First-principles data

BaVSSe2 [Amm2], spins ferromagnetic by DFT-r2SCAN -> density of states within about 0.2 eV of the Fermi energy 0.467 states/eV per atom, spin polarisation near the Fermi level 85.06 %, highest spin magnetic moment among all atomic sites 1.439 μB
Sn2BiSbTe5 [P1], P1 order with 33% unlike pairs by PET-OMat-S (machine-learned potential) -> E$_{f}$ -0.20 eV per atom
Ag$_{5}$PdSn$_{2}$ [R3m] by AM05 (remark: doubtful: it includes the strain energy of another functional's geometry) -> E$_{f}$ -0.12 eV per atom
ordered Cd$_{0.2}$Zn$_{0.8}$O [I4/mmm] by DFT-r2SCAN -> E$_{f}$ -1.44 eV per atom
delafossite PdCoO$_{2}$ [R-3m] by OFR2 -> density of states within about 0.2 eV of the Fermi energy 0.146 states/eV per atom
RbSmO$_{2}$ [R-3m], +1.5% uniaxial strain along [0001] by DFT-HSE06 -> calculated VBM–CBM gap 0.00 eV
AsS$_{2}$ [C2/m], +1% uniaxial strain along [010] by HSE06+D3 -> calculated VBM–CBM gap 1.48 eV
monoclinic barium bismuthate [C2/m], +1.5% uniaxial strain along [001] by LAK -> calculated lowest direct bandgap 1.637 eV
Co3Pd2Si5 [C2/m] by DFT-r2SCAN -> density ρ 6.988 g/cm³, average nearest-neighbour interatomic distance 2.305 angstrom, a-axis length 11.71 angstrom, b-axis lattice constant 3.612 angstrom, lattice parameter c 6.039 angstrom, conventional-cell β 99.46 deg
C$_{7}$H$_{8}$N$_{4}$S [P2$_{1}$], at 2 GPa by HSE06+D3 -> V/N 8.8 Å^3/atom; vs experiment: C7H8N4S (P21) at ambient pressure: volume 10.49 Å³/atom (296 K, diffraction)
Cs$_{2}$InCl$_{5}$ [P4/mmm], -0.5% uniaxial strain along [100] by DFT-r2SCAN -> CBM effective mass 0.65 m_e
TbPtAs [F-43m] by BEEF-vdW -> density of states within about 0.2 eV of the Fermi energy 1.784 states/eV per atom, ⟨v$_{F}$⟩ 0.426 10⁵ m/s, spin polarisation near the Fermi level -94.95 %, polycrystalline shear modulus in the Voigt-Reuss-Hill approximation 23.06 GPa, Young's modulus (Voigt–Reuss–Hill average) 63.58 GPa, elastic modulus C$_{11}$ 119.8 GPa